With r2SCAN, we obtain for monoclinic Mg2SnGeO6 (space group #12) a V/N of 10.0 A^3/atom.
With HSE06, we obtain for HfSn2SiO8 (space group Immm) a V/N of 11.1 A^3/atom.
With PET-OMat-S (machine-learned potential), we obtain for hexagonal Mn5Si (space group #189) a V/N of 11.0 A^3/atom.
Calculations on hexagonal YScPd (space group #189) with PET-OMAD-S (machine-learned potential) yield a V/N of 22.1 A^3/atom.
With PBEsol, we obtain for hexagonal MgO (space group #186) a V/N of 11.9 A^3/atom. Experiment gives MgO (Fm-3m) a volume of 9.35 Å³/atom (300 K, diffraction).
With PBEsol, we obtain for hexagonal Zr2TiN (space group #194) a V/N of 16.3 A^3/atom.
Calculations on tetragonal In5GeS4 (space group #87) with PBEsol yield a V/N of 21.8 A^3/atom.
Calculations on trigonal Na2LiCoH6 (space group #164) with r²SCAN+rVV10 yield a V/N of 10.2 A^3/atom.
Calculations on trigonal Li2TeF6 (space group #149) with WC yield a V/N of 12.4 A^3/atom.
Calculations on monoclinic Al2InGaTe2Se2 (space group #6) with HSE06+D3 yield a V/N of 29.3 A^3/atom.
Calculations on monoclinic SrCa3Y2O6 (space group #8) with PBEsol yield a V/N of 13.9 A^3/atom.
Calculations on cubic IrBiSe (space group #198) with PBEsol yield a V/N of 20.8 A^3/atom.